Computed values

* Ce4FeO10 (space group No. 13): r2SCAN+U formation energy -3.2 eV per atom
* Ra3HfSn2O9 (space group No. 164): r2SCAN formation energy -2.8 eV per atom
* ScZr5C6 (space group No. 12): r2SCAN formation energy -0.9 eV per atom
* SrIrPdGa2 (space group No. 119): r2SCAN formation energy -0.7 eV per atom
* Hf2TeS6 (space group No. 12): r2SCAN+rVV10 formation energy -1.2 eV per atom
* Y4Cu3Bi8 (space group No. 115): r2SCAN+rVV10 formation energy -0.5 eV per atom
* NiAl6 (space group No. 63): r2SCAN formation energy -0.2 eV per atom
* AuInAs2 (space group No. 12): r2SCAN formation energy -0.2 eV per atom
* YI2Cl (space group No. 12): r2SCAN+rVV10 formation energy -2.0 eV per atom
* Y5Ni2Al3 (space group No. 63): r2SCAN formation energy -0.4 eV per atom
* CaZn6Ga6 (space group Immm): r2SCAN formation energy -0.1 eV per atom
* Ti3Nb2Sn (space group No. 65): r2SCAN formation energy -0.2 eV per atom
* Zr3CrCo8 (space group No. 160): r2SCAN formation energy -0.2 eV per atom
* SrZnVF6 (space group P312): r2SCAN+U formation energy -3.3 eV per atom
* AuBr (space group No. 138): r2SCAN+rVV10 formation energy -0.1 eV per atom [measured: formation enthalpy = -14 kJ/mol (powder, 298.15 K, evaluated thermochemical table)]
* Mg2CoF6 (space group No. 146): r2SCAN+U formation energy -3.3 eV per atom
* Rb4NaCe3Te8 (space group No. 166): r2SCAN+rVV10 formation energy -1.4 eV per atom
* Y3CrAl3Sn2 (space group No. 189): r2SCAN formation energy -0.6 eV per atom
* Bi2CuVO7 (space group No. 2): r2SCAN+U formation energy -1.5 eV per atom
* K3Tm2ScSe6 (space group C2/m): r2SCAN+rVV10 formation energy -2.0 eV per atom
* EuNb2V2O11 (space group No. 166): r2SCAN formation energy -2.9 eV per atom
* ScHf4Zn5 (space group No. 123): r2SCAN formation energy -0.3 eV per atom
* Li2SnN2 (space group No. 164): r2SCAN formation energy -0.4 eV per atom
* Sr2Cu4Ga3Sn (space group No. 115): r2SCAN formation energy -0.3 eV per atom
* RaAgAmSe3 (space group No. 63): r2SCAN+rVV10 formation energy -1.6 eV per atom
* KBePuSe3 (space group No. 11): r2SCAN+rVV10 formation energy -1.5 eV per atom
* Sr3Rh4Pb13 (space group No. 223): r2SCAN formation energy -0.4 eV per atom
* ordered CaPt2Ge1.5Si0.5 (space group No. 115): r2SCAN formation energy -0.9 eV per atom
* Fr4OsO6 (space group No. 167): r2SCAN formation energy -1.5 eV per atom
* Ni2RhZn4 (space group No. 139): r2SCAN formation energy -0.3 eV per atom
* Fe4Zn9 (space group No. 217): r2SCAN formation energy 0.0 eV per atom
* ordered Ba0.5Ca2.5Mg2 (space group No. 123): r2SCAN formation energy -0.1 eV per atom